Calculated properties

Calculations on Fe3Na9S8 in #8 with r2SCAN meta-GGA yield a largest atomic magnetic moment of 3.44 μ_B, a volume magnetization μ_0M of 0.00 T and a FM stabilisation energy against the most favourable competing order of -10 meV per magnetic atom.

With HSEsol, we obtain for K4Sb2Br3Cl9 in #2 a calculated minimum direct band gap of 0.87 eV, a calculated band gap with SOC of 0.77 eV, a density of 2.82 g/cm3 and a formation energy with respect to competing phases of 12 meV atom⁻¹.

With a learned potential, in random cells that it relaxed and DFT didn't, we obtain for PtGaAl in F-43m (pair: Al Ga) an energy of atomic ordering from a machine-learning force field (MLFF) of -1 meV atom⁻¹.

With HSE06 hybrid DFT, we obtain for MgLiN in #82 a calculated E_gap of 3.56 eV. As measured, MgLiN (alloy, Fm-3m) has a band gap of 3.3 eV.

Calculations on Co2ReWB2 in #26 with r2SCAN meta-GGA yield a formation energy from the elements of -0.30 eV/atom.

With r2SCAN meta-GGA, we obtain for TaTi3C4 in #12 a formation energy from the elements of -0.96 eV/atom.

With DFT (PBE), we obtain for BaSeS2 in #113 a density of 4.44 g/cm3, a formation energy with respect to competing phases of 7 meV atom⁻¹ and a cohesive energy (E_coh) of 3.74 eV/atom.

With HSE06 hybrid DFT, we obtain for VLi2I4 in #65 a calculated E_gap of 3.82 eV.